Computed values

YNaPb2S4 (space group P2/m)
functional: LAK
harmonic mean of the directional hole effective masses: 0.469 m0

NaLiH2S2 (space group Pm)
functional: PBEsol
remark: doubtful
harmonic mean of the directional hole effective masses: 0.964 m0

Rb2NiCl5 (space group I4mm)
functional: HISS
harmonic mean of the directional hole effective masses: 1.561 m0
GH: 6.05 GPa
polycrystalline Young's modulus (Hill): 15.52 GPa
elastic stiffness constant C11: 18.93 GPa
elastic stiffness constant C12: 7.35 GPa
elastic stiffness constant C13: 9.08 GPa

2H-CuAlO2, [11-20] axis strained uniaxially by +1.6%
functional: PBEsol
remark: doubtful
harmonic mean of the directional hole effective masses: 6.042 m0
measured: unstrained CuAlO2 (delafossite 3R, R-3m): hole mass 0.6 m_e (single crystal, in the basal plane, 300 K, ARPES)

Sn2H4O2SSe (space group Pc)
functional: rVV10
harmonic mean of the directional hole effective masses: 1.265 m0

Ca4Hf3O10 (space group I4/mmm)
functional: PBEsol
harmonic mean of the directional hole effective masses: 1.349 m0

Rb2NaFeBr6 (space group Fm-3m)
functional: vdW-DF2
remark: not the ground state; doubtful
harmonic mean of the directional hole effective masses: 1.306 m0

SrPtH4 (space group Immm), [001], [100] shear strain component = +3.38%
functional: revTPSS
harmonic mean of the directional hole effective masses: 0.477 m0
strain energy Es: 0.607 meV/atom
shear stress σs: 0.478 GPa

KRb3Li4Te4 (space group I4mm), (001) biaxial strain, ε∥ = -1.5%, ε⊥ = 0
functional: HSE06
remark: doubtful
harmonic mean of the directional hole effective masses: 0.754 m0

Sn2ZrPbO6 (space group P4mm), under 7.5 GPa
functional: r²SCAN
remark: doubtful
harmonic mean of the directional hole effective masses: 0.717 m0

MgHgTe2 (space group Pmn2_1), uniaxial [010] strain of +1.5%, laterally clamped
functional: PBEsol+D3
harmonic mean of the directional hole effective masses: 0.180 m0

monoclinic WO3 (space group P2_1/c), [010], [001] shear strain component = +1.5%
functional: r2SCAN+SOC
harmonic mean of the directional hole effective masses: 1.709 m0

LuInH4F2 (space group I4/mmm)
functional: r²SCAN
remark: doubtful
harmonic mean of the directional hole effective masses: 0.501 m0

GeS2 (space group I-42d), under biaxial strain of +2% in the (100) plane
functional: r²SCAN
remark: doubtful
harmonic mean of the directional hole effective masses: 1.357 m0

ScOF (space group Pmmn)
functional: TPSS
harmonic mean of the directional hole effective masses: 1.320 m0

In6MoO12 (space group R-3)
functional: mBJ
remark: doubtful
harmonic mean of the directional hole effective masses: 2.442 m0

Ga7AlTe2Se6 (space group P3m1)
functional: r2SCAN+D3(BJ)
harmonic mean of the directional hole effective masses: 0.342 m0

Kr (space group Fm-3m)
functional: LDA
remark: doubtful
harmonic mean of the directional hole effective masses: 1.359 m0

GaSnO3 (space group P-31m)
functional: r²SCAN
harmonic mean of the directional hole effective masses: 0.818 m0
GH: 41.46 GPa
polycrystalline Young's modulus (Hill): 110.4 GPa
elastic stiffness constant C11: 222.1 GPa
elastic stiffness constant C12: 84.88 GPa

KYSiSe2S2 (space group P21)
functional: r²SCAN
harmonic mean of the directional hole effective masses: 1.620 m0

C2H4N2Se2 (space group P21/c)
functional: LDA
remark: doubtful
harmonic mean of the directional hole effective masses: 1.780 m0

Sr2Ta2O7 (space group Cmc2_1), (001) biaxial strain, ε∥ = +3%, ε⊥ = 0
functional: r²SCAN
remark: doubtful
harmonic mean of the directional hole effective masses: 2.654 m0

ScCuO3 (space group Pbcm)
functional: r²SCAN
harmonic mean of the directional hole effective masses: 1.022 m0
median energy of optical excitations: 3.069 eV

InTaO4 (space group Cmcm)
functional: TPSS
harmonic mean of the directional hole effective masses: 1.519 m0

SrPbTeO6 (space group P312)
functional: PBEsol
harmonic mean of the directional hole effective masses: 4.255 m0
GH: 38.99 GPa
polycrystalline Young's modulus (Hill): 101.7 GPa
elastic stiffness constant C11: 188.2 GPa
elastic stiffness constant C12: 100.4 GPa

brookite TiO2, (001) biaxial strain, ε∥ = +1.5%, ε⊥ = 0
functional: r²SCAN
harmonic mean of the directional hole effective masses: 1.579 m0
strain energy Es: 6.636 meV/atom
mean in-plane normal stress in the tension-positive convention: 6.950 GPa
measured: unstrained TiO2 (anatase, I41/amd): hole mass 0.8 m_e (298 K)

HgCoC4N4Se4 (space group I-4), under biaxial strain of +1.6% in the (001) plane
functional: HISS
harmonic mean of the directional hole effective masses: 2.498 m0
largest local spin magnetic moment μ_spin: 2.625 μB

Ga2ScAlO6 (space group C2/m), in the unit cell of Lu2ScAlO6
functional: r²SCAN
remark: doubtful
harmonic mean of the directional hole effective masses: 1.031 m0

RhC6N6H3 (space group P-31m), (0001) biaxial strain, ε∥ = +2.4%, ε⊥ = 0
functional: r²SCAN
harmonic mean of the directional hole effective masses: 2.833 m0
strain energy Es: 4.895 meV/atom
mean in-plane normal stress in the tension-positive convention: 2.367 GPa

Cs2La2TeSe3 (space group P3m1)
functional: r²SCAN
harmonic mean of the directional hole effective masses: 0.784 m0

K4Li2AlGaP4 (space group I222), under 2 GPa
functional: r²SCAN
remark: doubtful
harmonic mean of the directional hole effective masses: 1.980 m0

C2H6Br5SeTa (space group Cmc2_1), (100) biaxial strain, ε∥ = +1.6%, ε⊥ = 0
functional: mBEEF
harmonic mean of the directional hole effective masses: 3.113 m0